We ran r2SCAN-L on β-cadmium diphosphide [P43212, No. 96] and found that its computed smallest direct gap is 1.744 eV. In experiments on it, the band gap is 2.02 eV (single crystal, 293 K).
When PtSSi [Pca21, No. 29] (under an applied pressure of 10 GPa) is calculated with HSE06, the computed smallest direct gap is 2.612 eV.
We ran PBE0 on Al2AsSb [P3m1] (+0.5% biaxial strain in the (0001) plane) and found that its computed smallest direct gap is 1.524 eV.
We ran vdW-DF-cx on Ba2CuFO2 [R-3m, No. 166] (under biaxial strain of +2% in the (0001) plane, other dimensions fixed) and found that its computed smallest direct gap is 2.340 eV.